crystal & symmetry & system & experiment & method & remark & result \\
\hline
Mg2Ag6Ga & P-62m & - & - & r²SCAN+rVV10 & - & bulk modulus 92 GPa \\
tetragonal Ta3Ir4Al & #123 & - & - & r²SCAN & - & G 127 GPa; E-modulus 332 GPa \\
monoclinic InSb2S4I & #12 & - & - & HSE06+D3 & - & computed minimum vertical gap between the valence and conduction bands 2.11 eV; computed band gap in the presence of spin-orbit coupling 1.97 eV; density 5.17 g/cc; energy above the convex hull of competing phases 19 meV/atom \\
orthorhombic ordered Sr0.5Ca0.5NiZn & #26 & - & - & r²SCAN & - & magnetic moment 0.0 μB/atom \\
orthorhombic BiMg2VO6 & #63 & - & - & HSE06 & - & formation energy from the elements -2.3 eV atom⁻¹ \\
Y7NiNb8O32 & P1 & - & - & r²SCANh & the magnetic order is undecided & magnetic moment 0.1 μB/atom \\
tetragonal ordered MgTe0.75Se0.25 & #115 & start: r²SCAN & - & GW (G0W0 from r²SCAN) & - & computed band gap 3.9 eV \\
monoclinic La4MgMo2O12 & #12 & neutral missing molybdenum atom (VMo), μ_Mo at the Mo-rich limit & - & r²SCAN+U & - & formation energy E_f 4.9 eV \\
monoclinic Sr2MgGa3 & #8 & - & - & r²SCAN & - & formation energy from the elements -0.4 eV atom⁻¹ \\
(110) orthorhombic FeCoB surface & #69 & - & - & r²SCAN & - & surface energy per unit area 2.6 J/m² \\
(211) tetragonal Zr4NiIr surface & #97 & - & - & BEEF-vdW, on RPBE's structures & - & E_ads(H) from BEEF-vdW -0.99 eV \\
Au2Ge & Pbcn & - & - & r²SCAN & - & V/N 19 Å³ per atom \\
(102) tetragonal ZnGa2SiAs4 surface & #121 & - & - & r²SCAN+rVV10 & - & VBM depth below vacuum 5.2 eV \\
orthorhombic Rb2SiAs2 & #72 & - & - & DD-RSH-CAM with spin-orbit coupling & - & computed DD-RSH-CAM minimum direct gap minus fundamental gap 0.51 eV \\
cubic SiF4 (silicon tetrafluoride) & #217 & - & volume = 15.83 Å³/atom (diffraction) & r²SCAN+rVV10 & - & V/N 14 Å³ per atom \\
orthorhombic Y6Ni2Cu & #71 & - & - & r²SCAN+rVV10 & - & formation energy from the elements -0.2 eV atom⁻¹ \\